First-principles data

Formula & Space group & System & Functional & Remark & Magnetic moment per atom [μB per atom] & measured \\
\hline
Fe$_6$Si$_3$N$_2$ & #166 & under an applied pressure of 6 GPa & PBEsol & - & 0.34 & - \\
RaCrF$_6$ & #166 & fixed RaMoF$_6$ cell & LAK & - & 0.25 & - \\
Mn3Si2Te6 & P-31c & at 1.5 GPa & r2SCAN & not the ground state & 1.27 & - \\
CsVAs$_2$O$_7$ & #5 & - & WC & - & 0.18 & - \\
Heusler MnCo$_2$Ge & - & (111) biaxial strain, ε = +2% & LDA & - & 1.25 & unstrained MnCo2Ge (L21 Heusler, Fm-3m): saturation moment per atom 1.246 μB (5 K, SQUID magnetometry) \\
Ba$_3$CoV$_2$O$_9$ & #164 & - & LDA & - & 0.20 & - \\
CsCrSO$_6$ & #149 & - & LDA & - & 0.11 & - \\
Fr$_2$CuF$_5$ & #123 & - & HSE06 & - & 0.25 & - \\
Fe$_3$PtPdNi$_7$ & #69 & - & PBEsol & - & 1.19 & - \\
Co$_4$PtCu & #25 & - & HSE12 & doubtful: the cell isn't fully relaxed & 1.46 & - \\
FeNiMn2O6 & R3 & - & LDA+U & not the ground state & 1.20 & - \\
Ni6Cu2Zn & Fmmm & - & HSE12s & doubtful: it relaxed to a cell whose proportions differ from the given one's by over 8% & 0.66 & - \\
Ti$_4$TaCrGe$_4$ & #156 & - & HSE06 & - & 0.47 & - \\
TaRuCoNi & #47 & - & HISS & - & 0.42 & - \\
TiMnAs & #189 & up-up-down spin configuration & LDA+SOC & - & 0.06 & - \\
ScInGaTiO6 & R3 & - & r2SCAN+rVV10 & - & 0.10 & - \\